Gd3Co (Pnma): calculated and measured properties

### Volume
| source | value | notes |
|---|---|---|
| DFT (r2SCAN) | 26.73 Å³/atom | calculated |
| measured | 26.57 Å³/atom | diffraction |

### Density
| source | value | notes |
|---|---|---|
| DFT (r2SCAN) | 8.24 g/cm³ | calculated |
| measured | 8.29 g/cm³ | Fe3C type, single crystal, X-ray density, single-crystal X-ray diffraction |